With DFT-r2SCAN, we obtain for fluorite zirconium dioxide (at 6 GPa) (remark: without LO-TO splitting) a top zone-centre optical mode of 594 1/cm. In experiments on ZrO2 (monoclinic, P21/c) at ambient pressure, the highest zone-centre phonon is 753 cm⁻¹ (powder, Raman spectroscopy).
With PET-OMAD-S (machine-learned potential), we obtain for KHgCl3 in Pm-3m (remark: without LO-TO splitting) a top zone-centre optical mode of 239 1/cm.
With revPBE+D3(BJ), we obtain for β-indium monoselenide in P6_3/mmc, #194 (remark: without LO-TO splitting) a top zone-centre optical mode of 231 1/cm. In the lab, it shows a highest zone-centre phonon of 227 cm⁻¹ (micro-Raman at room temperature).
With DFT-PBEsol, we obtain for NSeTa in P2_1/c, #14 (remark: without LO-TO splitting) a top zone-centre optical mode of 730 1/cm.
With PET-OMat-S (machine-learned potential), we obtain for TiHf2NbO8 in Cmm2 (remark: without LO-TO splitting) a top zone-centre optical mode of 724 1/cm.
Calculations on TaSiC2 in P3m1 with PET-OMAD-S (machine-learned potential) (remark: without LO-TO splitting) yield a top zone-centre optical mode of 828 1/cm.
Calculations on a sheet of PtSSe with DFT-PBEsol (remark: without LO-TO splitting) yield a top zone-centre optical mode of 320 1/cm.
Calculations on zincblende aluminium phosphide (+1.5% biaxial strain in the (001) plane) with PET-OMAD-S (machine-learned potential) (remark: without LO-TO splitting) yield a top zone-centre optical mode of 426 1/cm. Experimentally, unstrained AlP (F-43m) has a zone-centre TO phonon of 54.6 meV, or 440 cm⁻¹ (300 K).
With DFT-PBE, we obtain for antifluorite potassium telluride (+1.8% shear strain between [001] and [110]) (remark: without LO-TO splitting) a top zone-centre optical mode of 107 1/cm.
Calculations on MgGeN2 (magnesium germanium nitride) in P3m1, #156 with DFT-r2SCAN (remark: without LO-TO splitting) yield a top zone-centre optical mode of 838 1/cm.
With DFT-PBEsol, we obtain for Sb4Si2Sr3 in C2/c, #15 (remark: without LO-TO splitting) a top zone-centre optical mode of 429 1/cm.
With SevenNet-0 (machine-learned potential), we obtain for Ir2NiPtSi4 in Pm, #6 (remark: without LO-TO splitting) a top zone-centre optical mode of 367 1/cm.